According to PBEsol, a sheet of WMoO4 has a VBM depth below vacuum of 6.54 eV.
At the HSE06@PBE level, tetragonal I6 K1 Te1 Tl1 [P42/mmc] (at 3 GPa) shows a calculated E_g (direct) of 1.553 eV.
According to revPBE, Ti [Im-3m] has a cell volume per atom of 17.6 Å3/atom. Experimentally, it has a volume of 17.68 Å³/atom (298 K, diffraction).
At the r2SCAN level, Sr4ZrTi3O12 [Pmmm] (at 4 GPa) shows an electron band mass of 0.65 m_e.
At the PBE level, PbGe [I-4m2] shows a D_calc of 8.863 g/cm3, a mean nearest-neighbour distance of 2.972 Å, a length of lattice vector a of 5.726 Å, a c of 3.198 Å and a ⟨d⟩ from the Ge site to its 6 NNs of 3.048 Å.
At the LDA level, orthorhombic Ba1 C1 Co2 N1 [Fmmm] (-3% biaxial strain in the (001) plane) shows a near-Fermi-level density of states (DOS, window half-width ≈ 0.2 eV) of 0.542 states/eV per atom.
At the optB88-vdW level, cubic tin(II) oxide [Fm-3m] shows a cell volume per atom of 17.3 Å3/atom. When SnO (P4/nmm) is measured, the volume is 17.48 Å³/atom (diffraction).
According to PBEsol, Ba2BiSbO6 [P4/mmm] (+3.6% shear strain between [001] and [110]) has a near-Fermi-level density of states (DOS, window half-width ≈ 0.2 eV) of 0.149 states/eV per atom, an E(ε) − E(0) of 3.246 meV/atom and a shear stress σ_s of 1.821 GPa.
At the PBE level, Sc2BiAl3O9 [Cmmm] (on the lattice of Sc2YAl3O9) shows a mean nearest-neighbour distance of 1.927 Å and a ⟨d⟩ from the Bi site to its 20 NNs of 2.869 Å.
At the AM05 level, galena (lead monosulfide) (at 2 GPa) shows an electron band mass of 0.13 m_e. As measured, PbS (Fm-3m) at ambient pressure has an electron mass of 0.1 m_e.
At the MACE-MPA-0+D3(BJ) (machine-learned potential) level, alpha-LiFeO2-type lithium indate shows a cell volume per atom of 10.9 Å3/atom.
At the r²SCAN+D3(BJ) level, orthorhombic Ba1 I1 Lu1 O2 [Cmcm] (remark: doubtful) shows a hole effective mass m_h* harmonically averaged over directions of 1.544 m_e.
At the PBE level, tetragonal Al1 In1 O3 [I4/mcm] shows an E_f of -2.10 eV/atom.
According to PET-OMat-S+D3(BJ) (machine-learned potential), monoclinic As1 Ba4 Bi2 P1 Zn2 [Cm] (+1.5% biaxial strain in the (001) plane) has a cell volume per atom of 33.7 Å3/atom.
At the GFN1-xTB (tight binding) level, trigonal zirconium(IV) selenide [P-3m1] (remark: doubtful: it relaxed to a cell whose proportions differ from the given one's by over 8%) shows an energy relative to the P42/nmc phase of -12.51 meV/atom.
According to PBEsol, trigonal Al2 Ni1 [P-3m1] (-0.8% uniaxial strain along [0001]) has a length of lattice vector a of 2.786 Å, a c of 5.999 Å, a D_calc of 4.639 g/cm3, a mean nearest-neighbour distance of 2.446 Å, a smallest first-neighbour distance of aluminum of 2.446 Å and a largest Al–ligand distance in the first coordination shell of 2.446 Å.
At the PET-OMat-S (machine-learned potential) level, cubic Ag2 Ni1 Sn1 [Fm-3m] (at 12 GPa) shows a cell volume per atom of 15.7 Å3/atom.
At the SevenNet-0 (machine-learned potential) level, monoclinic Hf2 N5 Ti3 [C2/m] (-0.8% biaxial strain in the (001) plane) shows a cell volume per atom of 10.5 Å3/atom.
According to PBE, Ti2Sn3O10 [Cmmm] (+3% shear strain between [001] and [010]) has a mean nearest-neighbour distance of 2.001 Å, a smallest first-neighbour distance of tin of 2.059 Å and a largest Sn–ligand distance in the first coordination shell of 2.121 Å.
According to r2SCAN, VSnS4 [Cmmm] has a near-Fermi-level density of states (DOS, window half-width ≈ 0.2 eV) of 0.277 states/eV per atom, a spin polarization ratio near the Fermi energy of 69.58 % and a highest spin magnetic moment among all atomic sites of 1.322 μB.
According to LDA, hexagonal germanium(II) selenide [P63mc] has a calculated band gap of 0.37 eV. Experiment gives GeSe (orthorhombic) a band gap of 1.2 eV (approximate value).
At the PBE level, tetragonal Bi1 Nb1 O8 Si2 [I-4m2] (+1.5% uniaxial strain along [001]) shows a hole effective mass m_h* harmonically averaged over directions of 0.571 m_e, an E(ε) − E(0) of 2.722 meV/atom and a uniaxial stress σ (positive in tension) of 4.971 GPa.
At the PBE level, monoclinic Ag5 Ni1 Sn2 [Pm] shows a cell volume per atom of 18.7 Å3/atom.
According to PBE, monoclinic Br3 Cl3 La2 [Pm] (+3.6% shear strain between [010] and [001]) (remark: doubtful) has a hole effective mass m_h* harmonically averaged over directions of 1.032 m_e.